First-principles data

Q: What does HISS give for Li3Tl in Fm-3m (+0.5% biaxial strain in the (111) plane) (remark: without LO-TO splitting)?
A: The highest zone-center phonon frequency is 346 cm-1.

Q: What does PBEsol give for ordered Sc₀.₂In₀.₆Ga₀.₂N in R3m, #160 (remark: without LO-TO splitting)?
A: The highest zone-center phonon frequency is 670 cm-1.

Task: estimate the r2SCAN result for Pb₂Sn₂HgS₅ in Cm, #8 ((010)-plane biaxial strain: +1.5%) (remark: without LO-TO splitting).
Answer: highest zone-center phonon frequency 324 cm-1

Task: estimate the rev-vdW-DF2 result for 2H-MoTe2 in P63/mmc (+1% uniaxial strain along [11-20], other dimensions held) (remark: without LO-TO splitting).
Answer: highest zone-center phonon frequency 282 cm-1
Experiment gives unstrained MoTe2 (P63/mmc) a highest zone-centre phonon of 290 cm⁻¹ (micro-Raman).

Task: estimate the PBEsol result for Cs₄AuCuAs₂ in C2/m, #12 (at 2 gigapascals) (remark: without LO-TO splitting).
Answer: highest zone-center phonon frequency 279 cm-1

Task: estimate the r2SCAN result for ZnY₃N in Pmmm, #47 (remark: without LO-TO splitting).
Answer: highest zone-center phonon frequency 434 cm-1

Task: estimate the MACE-MPA-0 (machine-learned potential) result for AlIn₂Se₂P₂ in C2/m, #12 (remark: without LO-TO splitting).
Answer: highest zone-center phonon frequency 278 cm-1

Q: What does r2SCAN give for InAl3Sb2P2 in P3m1 (+1.5% uniaxial strain along [1-100], other dimensions held) (remark: without LO-TO splitting)?
A: The highest zone-center phonon frequency is 431 cm-1.

Q: What does SevenNet-l3i5 (machine-learned potential) give for Sb₃GaS₃Se₃ in R3, #146 (same cell size and shape as In₃GaS₃Se₃) (remark: without LO-TO splitting)?
A: The highest zone-center phonon frequency is 276 cm-1.

Q: What does r2SCAN give for NaNiO2 in P21/c (remark: without LO-TO splitting)?
A: The highest zone-center phonon frequency is 585 cm-1.

Task: estimate the PET-MAD-S 1.6 (machine-learned potential) result for Sc₃Rh₂Pt in P4/mmm, #123 (remark: without LO-TO splitting).
Answer: highest zone-center phonon frequency 287 cm-1

Q: What does MACE-MPA-0 (machine-learned potential) give for cobalt monoboride in Pnma, #62 (under +4.5% shear between [001] and [010]) (remark: without LO-TO splitting)?
A: The highest zone-center phonon frequency is 682 cm-1.

Task: estimate the r2SCAN result for PbCd₂Te₃ in Imm2, #44 (remark: without LO-TO splitting).
Answer: highest zone-center phonon frequency 143 cm-1

Q: What does rVV10 give for ZrPtS₃Se in Cm, #8 (remark: without LO-TO splitting)?
A: The highest zone-center phonon frequency is 360 cm-1.

Q: What does HSE06 give for NbAuAl₂ in P4/mmm, #123 ((100)-plane biaxial strain: -2%) (remark: without LO-TO splitting)?
A: The highest zone-center phonon frequency is 349 cm-1.

Q: What does SevenNet-l3i5+D3(BJ) (machine-learned potential) give for K₂Na₂SiO₄ in C2/m, #12 (remark: without LO-TO splitting)?
A: The highest zone-center phonon frequency is 627 cm-1.

Q: What does r2SCAN give for RhAsS in P213 (remark: without LO-TO splitting)?
A: The highest zone-center phonon frequency is 384 cm-1.

Task: estimate the PET-OMat-S (machine-learned potential) result for 8H-ZnS in P63mc (remark: without LO-TO splitting).
Answer: highest zone-center phonon frequency 328 cm-1
Measurements on ZnS (F-43m) find a highest zone-centre phonon of 277 cm⁻¹ (Raman scattering at room temperature).

Task: estimate the r2SCAN result for NbRh₂Al in P4/mmm, #123 (remark: without LO-TO splitting).
Answer: highest zone-center phonon frequency 340 cm-1

Q: What does r²SCAN+D3(BJ) give for CsKScBiSe₄ in P2/m, #10 (remark: without LO-TO splitting)?
A: The highest zone-center phonon frequency is 237 cm-1.

Q: What does PBEsol give for GePb₅C₂ in R3m, #160 (remark: without LO-TO splitting)?
A: The highest zone-center phonon frequency is 640 cm-1.

Task: estimate the PBEsol result for Na₂MnSnCl₆ in R3, #146 (remark: without LO-TO splitting).
Answer: highest zone-center phonon frequency 246 cm-1

Q: What does HSE03 give for BaHgAsH in P4/nmm, #129 ((001)-plane biaxial strain: -1%) (remark: without LO-TO splitting)?
A: The highest zone-center phonon frequency is 769 cm-1.

Q: What does r2SCAN give for ordered Hf₀.₅Ti₀.₅Ru in Fm-3m, #225 (remark: without LO-TO splitting)?
A: The highest zone-center phonon frequency is 234 cm-1.

Task: estimate the r2SCAN result for Al2CO in I-42d (+1% uniaxial strain along [100]) (remark: without LO-TO splitting).
Answer: highest zone-center phonon frequency 827 cm-1

Task: estimate the r²SCAN+D4 result for RbO₂Cl in Cmcm, #63 (under +1.8% shear between [001] and [100]) (remark: without LO-TO splitting).
Answer: highest zone-center phonon frequency 831 cm-1

Task: estimate the MACE-MPA-0 (machine-learned potential) result for TiVN in P4/nmm, #129 (remark: without LO-TO splitting).
Answer: highest zone-center phonon frequency 592 cm-1

Task: estimate the LDA result for Ba₂CaSe₃ in P-3m1, #164 (remark: without LO-TO splitting).
Answer: highest zone-center phonon frequency 218 cm-1

Q: What does SevenNet-0 (machine-learned potential) give for TaNbAs2O10 in Amm2 (remark: without LO-TO splitting)?
A: The highest zone-center phonon frequency is 980 cm-1.

Task: estimate the r²SCAN+D3(BJ) result for ordered In₀.₇₅Ga₀.₂₅Se₀.₅S₀.₅ in R3m, #160 (remark: without LO-TO splitting).
Answer: highest zone-center phonon frequency 292 cm-1

Task: estimate the PBEsol result for AgScGeS₄ in I-4, #82 (same cell size and shape as AgAlGeS₄) (remark: without LO-TO splitting).
Answer: highest zone-center phonon frequency 390 cm-1

Q: What does r2SCAN give for rutile vanadium dioxide (remark: without LO-TO splitting)?
A: The highest zone-center phonon frequency is 645 cm-1.
Measurements on VO2 (low-temperature phase, P21/c) find a highest zone-centre phonon of 710 cm⁻¹ (infrared-active, E perpendicular to a_m, infrared spectroscopy).